r2SCAN predicts that rhombohedral Sc2O3 (space group R-3c) has a volume per atom of 11.7 Å³ per atom. In the lab, Sc2O3 (Ia-3) shows a volume of 11.89 Å³/atom (296 K, diffraction).